DFT results

In4P2NSb (Cm) by PBEsol → V/N 24.4 Å^3/atom
Nb2CSi (R-3m), cell parameters taken from Mo2CSi by r2SCAN → mean nearest-neighbour distance 2.267 angstrom, average Nb-site bond length (3 nearest neighbors) 2.129 angstrom
KNbO3 (Pm-3m), -2.25% biaxial strain in the (110) plane, other dimensions held by SevenNet-0+D3(BJ) (machine-learned potential) (remark: without LO-TO splitting) → highest Γ-point phonon frequency 553 1/cm [experimental value: unstrained KNbO3 (cubic, Pm-3m): highest zone-centre phonon = 826 cm⁻¹ (710 K, LO3 mode, IR reflectance)]
H2CdO2 (Cm), +1% uniaxial strain along [100] by PBE → theoretical band-gap energy 1.69 eV [experimental value: H2CdO2 (P-3m1): band gap = 4.45 eV (nanostructure, 40 nm, optical absorption)]
MnCo (R-3m) by MACE-MPA-0 (machine-learned potential) → V/N 10.7 Å^3/atom
In3AlN4 (C2/m), under uniaxial strain of +2% in the [010] direction by PET-MAD-S 1.6+D3(BJ) (machine-learned potential) → strain energy 4.418 meV/atom, uniaxial stress (tension positive) 5.990 GPa
CaZrPt4 (F-43m), cell parameters taken from BaZrPt4 by PBE → density of electronic states g(E) within roughly 0.2 eV on either side of the Fermi level 0.588 states/eV per atom
ZrCl4 (zirconium chloride) (P2/c), under 1.5 GPa by r2SCAN+D3(BJ) → V/N 25.1 Å^3/atom [experimental value: ZrCl4 (P2/c) at ambient pressure: volume = 27.82 Å³/atom (diffraction)]
W2Mo5N7 (P-6m2), +3% (0001) biaxial strain by LAK → density of electronic states g(E) within roughly 0.4 eV on either side of the Fermi level 0.609 states/eV per atom
forsterite (dimagnesium silicate), under 5 GPa by r2SCAN → distance from magnesium to the furthest atom in its first coordination sphere 2.171 angstrom, change in cell volume -3.437 %
Hf4Ni7Ge6 (Im-3m), -0.8% uniaxial strain along [001] by LDA → density of electronic states g(E) within roughly 0.4 eV on either side of the Fermi level 0.735 states/eV per atom
GeBi2Sb2S7 (P3m1) by LDA (remark: doubtful: it includes the strain energy of another functional's geometry) → E_form -0.37 eV per atom
Pd2Ni2SiGe3 (Pm) by r2SCAN → V/N 14.4 Å^3/atom
sylvite (muriate of potash), under 2 GPa by PW91 (remark: without LO-TO splitting) → highest Γ-point phonon frequency 161 1/cm [experimental value: KCl (Fm-3m) at ambient pressure: highest zone-centre phonon = 145.4 cm⁻¹]
BiAlPAs (Pmm2), at 0.5 GPa by revTPSS → average electron speed at the Fermi level 5.707 10⁵ m/s
HgMn5Se2Te4 (P3m1) by LDA → total magnetic moment per atom 2.04 μB per atom
Cd2AsF (P-6m2) by PBE → density 5.579 g/cm³, mean nearest-neighbour distance 2.632 angstrom, lattice parameter a 4.562 angstrom, c 5.265 angstrom, average F-site bond length (4 nearest neighbors) 2.633 angstrom
Pb2ZnSSe2 (I-4m2) by PBE → E_form -0.43 eV per atom
SnGeS3Se (P1), +3% (001) biaxial strain by SevenNet-l3i5 (machine-learned potential) → strain energy 1.961 meV/atom, ⟨σ∥⟩ (tension positive) 0.351 GPa
Sn3CdO4 (P4mm) by rVV10 → theoretical band-gap energy 0.58 eV
rock-salt SnSb (Fm-3m) by PET-OMat-S (machine-learned potential) (remark: without LO-TO splitting) → highest Γ-point phonon frequency 70 1/cm
Co2FeAl (Cmmm), Cmmm-ordered, unlike-pair fraction 50% by EAM (force field) → V/N 12.2 Å^3/atom
KLaSn2O6 (P4/mmm), +4.5% shear strain between [110] and [001] by PBEsol → mean nearest-neighbour distance 2.178 angstrom, shortest Sn–X distance (X in the first shell) 2.008 angstrom, distance from tin to the furthest atom in its first coordination sphere 2.072 angstrom
Li2Be2AsSb (P-6m2) by PBE+D3(BJ) → theoretical smallest valence-to-conduction band gap at the same k-point 1.350 eV
Bi2RuFeO6 (R3) by LDA+U → density of electronic states g(E) within roughly 0.2 eV on either side of the Fermi level 0.668 states/eV per atom, spin polarization near EF -2.94 %, largest local spin magnetic moment μ_spin 3.985 μ_B
ZrPtNi2Si4 (Pm), under 8 GPa by PBEsol → V/N 13.2 Å^3/atom
HfTiO4 (hafnium titanate) (Pmc21), (100) biaxial strain, ε∥ = +1.5%, ε⊥ = 0 by r2SCAN+D3(BJ)-ATM → conduction-band effective mass 1.36 m_e
AgInSeS (I212121), cell parameters taken from AgGaSeS by r2SCAN → conduction-band effective mass 0.12 m_e
IrPtGe2 (Pmn21), under 3 GPa by r2SCAN → lattice parameter a 3.659 angstrom, b lattice parameter 5.533 angstrom, c 6.194 angstrom, density 14.10 g/cm³, mean nearest-neighbour distance 2.464 angstrom, shortest Ir–X distance (X in the first shell) 2.477 angstrom
Mn2NiCu (R3m), +1.2% shear strain between [0001] and [11-20] by r2SCAN → density of electronic states g(E) within roughly 0.2 eV on either side of the Fermi level 1.188 states/eV per atom, average electron speed at the Fermi level 2.469 10⁵ m/s, strain energy 0.376 meV/atom, τ 0.933 GPa
CsAuC2N2 (R-3) by LAK → theoretical band-gap energy 3.66 eV
rock-salt lithium chloride (Fm-3m), under uniaxial strain of +1% in the [111] direction by r2SCAN → strain energy 0.123 meV/atom, uniaxial stress (tension positive) 0.645 GPa